Compound, Space group, System, experimental value, Method, Volume [Å³/atom]
LiSnF3 (lithium tin fluoride), R3m, -, -, rev-vdW-DF2, 13.5
As1 Cl1 Te1, Amm2, -, -, r²SCAN+D4, 32.9
Zr2CuP (zirconium copper phosphide), P21/m, -, -, r2SCAN, 17.1
LiBiFe2O6 (lithium bismuth iron oxide), Fdd2, -, -, r²SCAN+U, 11.8
Sr3TeO6, P21/c, -, "Sr3TeO6 (P-1): volume = 14.36 Å³/atom (296 K, diffraction)", PBE, 15.3
Ti2Ta3N6, C2/m, -, -, r2SCAN, 10.7
copper cobalt germanium sulfide (Cu2CoGeS4), I-42m, -, volume = 18.35 Å³/atom (diffraction), r2SCAN, 18.1
CaMg intermetallic, Pm-3m, no spin, -, PBE, 31.2
LaMoN3, R-3c, no spin, -, r2SCAN, 12.6
Zr5Si3, I4/mcm, -, Zr5Si3 (P63/mcm): volume = 18.71 Å³/atom (diffraction), r2SCAN, 19.0
AuThN, I41/amd, -, -, r2SCAN, 21.4
AgBa2O4, I4/mmm, -, -, r2SCAN, 16.1
F4 H1 Sc1, C2/m, -, -, r2SCAN, 15.2
TcMn2C (technetium manganese carbide), Pnma, -, -, r2SCAN, 11.2
monoclinic ruthenium tetraphosphide, -, no spin, RuP4 (P-1): volume = 15.44 Å³/atom (diffraction), r2SCAN, 15.5
CsPbBiF6 (cesium lead bismuth fluoride), Cmcm, -, -, r2SCAN, 18.8
CsNi2PdS4 (cesium nickel palladium sulfide), Cmmm, -, -, PBE, 25.8
Cs2CaGe4, R3, -, -, HSE06, 36.5
VCoB8 (vanadium cobalt boride), P2/m, -, -, PBE, 7.5
P2O5, Pmn21, -, "P2O5 (Pnma): volume = 11.50 Å³/atom (233 K, diffraction)", r²SCAN+rVV10, 13.8
KBa2Nb3O10 (potassium barium niobium oxide), Amm2, -, -, r2SCAN, 14.6
KCa2Sb2, I4/mmm, -, -, r2SCAN, 37.4
Ra4SrO5 (radium strontium oxide), R-3m, -, -, HSE06, 22.0
diiron nitride (Fe2N), Pnnm, -, Fe2N (P-31m): volume = 9.75 Å³/atom (diffraction), PBE, 9.4